With DFT (LDA), we obtain for W2Nb2Si3Ge (space group Pm) (remark: doubtful: it includes the strain energy of another functional's geometry) an energy of formation of -0.20 eV/atom. Experimentally, unstrained Li2O (Fm-3m) has a band gap of 8.0 eV (single crystal). With PBEsol+D3(BJ), we obtain for alpha-lithia (-1% axial strain in the [001] direction) a theoretical band gap of 4.92 eV. Calculations on Ti2Sn2Te3SSe4 (space group P1) with PBEsol0 yield a theoretical band gap of 1.56 eV. Calculations on Ba4SnGeSeS7 (space group P1) with PBEsol+D3(BJ) (remark: doubtful: it includes the strain energy of another functional's geometry) yield an energy of formation of -1.57 eV/atom. With DFT (LDA), we obtain for molybdenum(IV) sulfide (space group R-3m) a density of states within about 0.4 eV of the Fermi level of 0.460 states/eV per atom. With DFT-PBEsol, we obtain for RbLiGa2S4 (space group I-4) ((100)-plane biaxial strain: +2%) a volume of 23.8 Å³/atom. Calculations on SrMgAgSn2 (space group I-4m2) with WC yield a density of states within about 0.2 eV of the Fermi level of 0.229 states/eV per atom. Calculations on PbB2ZrO6 (space group R-3) with SevenNet-l3i5 (machine-learned potential) yield a bulk modulus of 102 GPa. With mTASK, we obtain for Al2NP (space group Pmc21) a hole mass (harmonic mean over directions) of 0.440 m_e. Calculations on CuNiP (space group P4/nmm) with revTPSS yield a theoretical band gap of 0.00 eV. With DFT (r2SCAN), we obtain for Li2BaTe2 (space group P-3m1) a theoretical band gap of 2.53 eV. With DFT-PBEsol, we obtain for MgZn4O5 (space group C2/m) (remark: doubtful) a hole mass (harmonic mean over directions) of 0.870 m_e. With DFT (r2SCAN), we obtain for CsNa2P (space group Pmmn) an energy of formation of -0.41 eV/atom. With DFT (r2SCAN), we obtain for La3SbBiAs (space group C2/c) (under 2 GPa) a density of states within about 0.4 eV of the Fermi level of 0.130 states/eV per atom. Calculations on Pt5Al (space group P4/mmm) with DFT-PBEsol yield a resistivity times mean free path, ρλ (along c) of 11.17 10⁻¹⁶ Ω m², a Poisson's ratio (Hill average) of 0.374, a longitudinal speed of sound in a polycrystal of 4.330 km/s, a transverse speed of sound in a polycrystal of 1.944 km/s and an elastic Debye temperature of 266.4 K. With rVV10, we obtain for Al4S4TeSe (space group Cm) ((100)-plane biaxial strain: -1.5%) an energy relative to the unstrained cell of 4.519 meV/atom and a mean in-plane stress, positive in tension of -2.090 GPa. Calculations on RbIn2TlSe4 (space group P-6m2) with DFT-PBEsol (remark: without LO-TO splitting) yield a top optical phonon of 201 cm-1. Calculations on Cs3Sc2AlSb3H3 (space group R3) with r2SCAN+SOC yield an energy of formation of -0.57 eV/atom. Calculations on AuSbSe2 (space group R-3m) (using the AuIrSe2 cell parameters) with hybrid DFT (HSE06) yield a theoretical band gap of 0.33 eV. Calculations on Ge3S4Se2 (space group P3m1) with rev-vdW-DF2 yield an energy of formation of -0.26 eV/atom. With DFT-PBEsol, we obtain for NaLi2As (space group R3m) an elastic constant C33 of 32.57 GPa, an elastic constant C44 of 7.59 GPa, a Poisson's ratio (Hill average) of 0.197, a longitudinal speed of sound in a polycrystal of 4.485 km/s, a transverse speed of sound in a polycrystal of 2.756 km/s and an elastic Debye temperature of 330.1 K. In experiments on unstrained Si3N4 (amorphous), the band gap is 5.0 eV (approximate value). With TPSSh, we obtain for beta-trisilicon tetranitride (+1.5% (0001) biaxial strain, out-of-plane dimension fixed) a theoretical band gap of 5.36 eV. Calculations on Cs2Pb2O3 (space group R-3m) with DFT (LDA) yield a hole mass (harmonic mean over directions) of 0.244 m_e, a shear modulus (Hill average) of 16.37 GPa, a Young's modulus (Hill average) of 40.95 GPa, an elastic constant C11 of 69.07 GPa and an elastic constant C12 of 20.25 GPa. With rMS-RPBEl, we obtain for BaMnZnF6 (space group P312) a volume of 17.0 Å³/atom. Calculations on Sr2TeI2 (space group R-3m) with optB88-vdW yield an energy of formation of -2.01 eV/atom. Calculations on Hf5Pt3 (space group P-4m2) (+3% axial strain in the [001] direction) with hybrid DFT (HSE06) yield a volume of 18.9 Å³/atom. Calculations on Ga4PAsSb2 (space group Pmm2) (under uniaxial strain of +1.5% in the [010] direction, other dimensions fixed) with vdW-DF3-opt2 (remark: without LO-TO splitting) yield a top optical phonon of 308 cm-1. With DFT-PBEsol, we obtain for ScSi2NbO8 (space group I-4m2) an energy of formation of -3.01 eV/atom. As measured, unstrained NbSe2 (R3m) has a volume of 21.62 Å³/atom (diffraction). Calculations on 3R-niobium(IV) selenide (-0.5% axial strain in the [11-20] direction) with DFT (LDA) yield a volume of 20.3 Å³/atom. Calculations on MgSn2Se3 (space group P-3m1) with TPSS yield a volume of 25.4 Å³/atom. With HISS, we obtain for LaPtSb (space group I41md) a theoretical band gap of 0.00 eV. Calculations on Cu2In (space group Cmcm) ((001)-plane biaxial strain: +0.5%) with WC yield a theoretical band gap of 0.00 eV.